Computed values

Q: What does optB88-vdW give for Pd5Hg (P3m1) (-0.5% (11-20) biaxial strain) (remark: doubtful)?
A: The DOS near EF (about ±0.4 eV) is 1.196 states/eV per atom.

Task: estimate the HSE06@PBE result for a two-dimensional crystal of SnSe2.
Answer: computed band gap 1.41 eV

Task: estimate the DFT-PBE result for a two-dimensional crystal of MnNiP2S6 (uniaxial Δa/a0 = -1%, with a the shortest lattice vector).
Answer: net magnetization 0.70 μB per atom

Experimentally, PrP (Fm-3m) has a bulk modulus of 74 GPa (powder, high-pressure synchrotron X-ray diffraction).
Q: What does MACE-MPA-0 (machine-learned potential) give for PrP (Fm-3m)?
A: The incompressibility is 75 GPa.

Q: What does DFT-PBE give for Ag2SnCl6 (P4/mnc)?
A: The calculated density is 3.384 g/cm^3, the avg. NN distance rNN is 2.516 Å, the cell parameter a is 8.164 Å, the lattice parameter c is 8.056 Å and the average of the 8 shortest interatomic distances from the Ag site is 3.354 Å.

Q: What does DFT (LDA) give for GaAl3P3As (R3m) (uniaxial strain ε = -1.2% along [0001])?
A: The ⟨ε⊥⟩ is 0.261 %.

Q: What does PET-MAD-S 1.6 (machine-learned potential) give for InAl3C3 (P-6m2) (uniaxial strain ε = -1% along [0001])?
A: The volume is 13.6 Å3/atom.

Q: What does DFT-r2SCAN give for CuSn4 (Ccce) (biaxially strained by +3% in the (010) plane, cell otherwise fixed)?
A: The computed band gap is 0.00 eV.

Q: What does DFT-r2SCAN give for TiAg (Pm-3m) (lattice fixed to that of MgAg)?
A: The DOS near EF (about ±0.2 eV) is 0.740 states/eV per atom, the Fermi velocity averaged over the Fermi surface is 3.677 10⁵ m/s, the degree of spin polarisation around EF is 5.98 % and the maximum site-projected spin moment is 0.740 μB.

Q: What does DFT-PBEsol give for GaAlAsBi (I212121)?
A: The VRH shear modulus G is 29.70 GPa, the Young's modulus E in the Hill approximation is 75.37 GPa, the νH is 0.269, the longitudinal wave velocity of the polycrystalline aggregate is 3.999 km/s, the polycrystalline shear wave velocity is 2.250 km/s and the θD from elastic constants is 248.7 K.

Task: estimate the vdW-DF2 result for ordered Si0.125Ge0.875 (P3m1).
Answer: volume 26.0 Å3/atom

Task: estimate the DFT-PBE result for In4PAsSb2 (R3m) (biaxially strained by -1.5% in the (0001) plane, cell otherwise fixed).
Answer: avg. NN distance rNN 2.672 Å, shortest P–X distance (X in the first shell) 2.569 Å and longest P bond length in the first coordination shell 2.662 Å

Task: estimate the rSCAN result for In2MnSnTe4 (I-42m) (+1.6% (001) biaxial strain).
Answer: net magnetization 0.00 μB per atom

Q: What does DFT-PBEsol give for CoPtGeSi (Pmn21) (on the lattice of CoNiGeSi)?
A: The avg. NN distance rNN is 2.265 Å and the average of the 10 shortest interatomic distances from the Pt site is 2.516 Å.

Q: What does r2SCAN+rVV10 give for NbMoW2S4Se4 (P-6m2)?
A: The formation energy from the elements is -0.89 eV per atom.

As measured, FeSi (P213) has a highest zone-centre phonon of 454 cm⁻¹ (cubic B20, single crystal, 4 K, far-infrared reflectivity).
Q: What does DFT-PBE give for naquite (FeSi) (remark: without LO-TO splitting)?
A: The highest phonon wavenumber at q = 0 (without LO–TO splitting) is 466 1/cm.

Q: What does GFN1-xTB (tight binding) give for Si5CGe4 (Imm2) (+1% (001) biaxial strain)?
A: The volume is 20.3 Å3/atom.

Q: What does PET-OMat-S (machine-learned potential) give for TiMo3 (Fm-3m)?
A: The C44 is 69.41 GPa, the highest zone-center phonon frequency of the computed cell is 280.9 1/cm, the νH is 0.377, the longitudinal wave velocity of the polycrystalline aggregate is 5.722 km/s, the polycrystalline shear wave velocity is 2.539 km/s and the θD from elastic constants is 340.7 K.

Task: estimate the DFT-PBEsol result for YSc2InN4 (P2/m) (uniaxial strain ε = -0.5% along [001]).
Answer: conduction-band effective mass 0.28 m₀

Q: What does optB88-vdW give for FeNiB (Fmmm) (-3% (010) biaxial strain)?
A: The net magnetization is 0.54 μB per atom.

Task: estimate the DFT-r2SCAN result for ordered Si2.5Ge0.5C2 (I-4m2) (uniaxial strain ε = +0.5% along [001]).
Answer: cell parameter a 3.180 Å, lattice parameter c 23.64 Å, calculated density 3.627 g/cm^3, avg. NN distance rNN 1.944 Å, shortest Ge–X distance (X in the first shell) 2.315 Å and longest Ge bond length in the first coordination shell 2.315 Å

Q: What does DFT-PBEsol give for NbCrSe2 (P-6m2) (remark: not the ground state)?
A: The cell parameter a is 3.374 Å, the lattice parameter c is 8.253 Å, the calculated density is 6.181 g/cm^3, the avg. NN distance rNN is 2.480 Å, the shortest Nb–X distance (X in the first shell) is 2.570 Å and the longest Nb bond length in the first coordination shell is 2.570 Å.

Q: What does MACE-MPA-0 (machine-learned potential) give for a sheet of In2SeS (+2% uniaxial strain in its plane, at right angles to a shortest lattice vector)?
A: The total energy per atom referenced to zero strain is 2.248 meV/atom and the uniaxial stress (tension positive) is 1.024 N/m.

Task: estimate the DFT (LDA) result for AgAl (P3m1).
Answer: DOS near EF (about ±0.2 eV) 0.288 states/eV per atom

Task: estimate the DFT-HSE06 result for Nb2W2SSe7 (P3m1).
Answer: computed band gap 0.00 eV

Q: What does rev-vdW-DF2 give for HfTa2C2Si (P3m1) (+1.5% shear strain between [0001] and [1-100])?
A: The computed band gap is 0.00 eV.

Q: What does DFT-r2SCAN give for O3-type NaCoO2 (uniaxial strain ε = +2.4% along [1-100])?
A: The ⟨ε⊥⟩ is -0.547 %.

Q: What does DFT (LDA) give for HfVN2 (P-6m2)?
A: The calculated density is 11.07 g/cm^3, the avg. NN distance rNN is 2.105 Å, the cell parameter a is 2.911 Å, the lattice parameter c is 5.265 Å and the average of the 6 shortest interatomic distances from the V site is 2.074 Å.

Task: estimate the PET-OMat-S+D3(BJ) (machine-learned potential) result for Zr2Sn2S7Se (P3m1) (at 0.5 GPa).
Answer: volume 22.4 Å3/atom

Task: estimate the DFT-r2SCAN result for PbSn (I-4m2).
Answer: computed band gap 0.00 eV

Task: estimate the optB88-vdW result for CaPb2Zr3O9 (P4mm) (lattice fixed to that of CaPb2Ti3O9).
Answer: direction-averaged hole mass mh (harmonic mean) 0.648 m₀

Task: estimate the DFT-PBEsol result for B2 CoAl (Pm-3m) (remark: without LO-TO splitting).
Answer: highest phonon wavenumber at q = 0 (without LO–TO splitting) 341 1/cm